First-principles data

According to GGA-PBEsol, NiPdGe in P4/nmm, #129 (-1% [001] uniaxial strain) has a ρ(300 K) of 11 μΩ cm.

At the r²SCAN level, In4P3Sb in R3m, #160 (constrained to the In4P3As lattice) shows a mean NN distance of 2.541 Å and an avg. NN distance at the Sb site (4 neighbors) of 2.709 Å.

According to r²SCAN, Ga6AsSb5 in Pmm2, #25 has a unit cell dimension a of 4.289 Å, a lattice constant b of 12.87 Å, a c of 6.034 Å, a D_calc of 5.495 g/cm³ and a mean NN distance of 2.589 Å.

At the GGA-PBEsol level, GaAl2BaSi in I4mm, #107 (remark: doubtful: the cell and its end members may not have kept one structure) shows an enthalpy of mixing ΔH_mix from the I4mm end members BaGa3Si and BaAl3Si of -28.84 meV atom⁻¹.

According to BEEF-vdW, Hf2Se4I3Br in P1, #1 has a formation enthalpy of -1.0 eV/atom.

According to BEEF-vdW, Cu2Rh in P-3m1, #164 has a formation enthalpy of 0.0 eV/atom.

At the GGA-PBEsol level, TiCu4Al3 in I4/mmm (remark: without LO-TO splitting) shows a highest optical phonon frequency at Γ of 335 1/cm.

At the MS2 level, Si6CGe5 in C2 (remark: doubtful: it includes the strain energy of another functional's geometry) shows a formation enthalpy of 0.1 eV/atom.

At the GGA-PBEsol level, HfSi5C6 in R3 (-1.5% biaxial strain in the (0001) plane) shows an elastic strain energy of 7.725 meV atom⁻¹ and an avg. in-plane stress (+ = tension) of -7.525 GPa.

At the GGA-PBEsol level, TaAsO5 in P4/nmm, #129 (-1.2% [110] uniaxial strain) shows an atomic volume of 13 Å3/atom.

According to HSE12s, CrGeS2 in R-3m (on the lattice of CrSnS2) has a calculated band gap of 0.0 eV.

At the EAM (force field) level, Pt2Ta5Zr in P-4m2, #115 (remark: without LO-TO splitting) shows a highest optical phonon frequency at Γ of 273 1/cm.

According to PET-OMAD-S (machine-learned potential), InAl3P2As2 in Pmm2, #25 (remark: without LO-TO splitting) has a highest optical phonon frequency at Γ of 422 1/cm.

At the r²SCAN level, HgMgS2 in Pmn2_1, #31 shows an atomic volume of 23 Å3/atom.

According to GGA-PBEsol, InScN2 in R-3m, #166 has a static dielectric constant κ of 43.

At the HSE level, Rb2Mg2AsBi in P4mm (remark: doubtful) shows a hole effective mass (harmonic mean over directions) of 0.477 mₑ.

At the WC level, PdCs2H6 in Fm-3m, #225 shows a hole effective mass (harmonic mean over directions) of 1.901 mₑ.

According to BEEF-vdW, Pb2Tl2S3 in C2/m, #12 has an effective mass of electrons of 0.25 mₑ.

In experiments on unstrained SiO2 (rutile (stishovite), P42/mnm), the highest zone-centre phonon is 967 cm⁻¹ (Raman scattering). According to GGA-PBEsol, moganite (silicon(IV) oxide) in C2/c, #15 (+1.5% biaxial strain in (010), no Poisson relaxation) (remark: without LO-TO splitting) has a highest optical phonon frequency at Γ of 1175 1/cm.

At the r²SCAN level, MnPt in Pmma shows a D_calc of 13.81 g/cm³, a mean NN distance of 2.717 Å, a unit cell dimension a of 4.533 Å, a lattice constant b of 2.861 Å, a c of 4.637 Å and an avg. NN distance at the Mn site (12 neighbors) of 2.780 Å.

According to WC, InRbO2 in R-3m, #166 has an atomic volume of 15 Å3/atom.

At the r²SCAN level, ditantalum silicide in I4/mcm, #140 (biaxially strained by +2.4% in the (110) plane) shows a lowest q = 0 optical phonon frequency ν_opt (minus sign if imaginary) of 93.62 1/cm.

According to vdW-DF-cx, Ge2Sn2TeSSe2 in Cm, #8 (remark: doubtful: the gap is so narrow that the bands may be inverted) has a hole effective mass (harmonic mean over directions) of 0.184 mₑ.

At the MACE-MPA-0 (machine-learned potential) level, BiCdBaH in P3m1, #156 shows a c44 of 21.30 GPa, an isotropic Poisson ratio (VRH) of 0.279, a polycrystalline longitudinal sound velocity of 2.801 km s⁻¹, a polycrystalline transverse sound velocity of 1.552 km s⁻¹ and a Θ_D (elastic) of 170.2 K.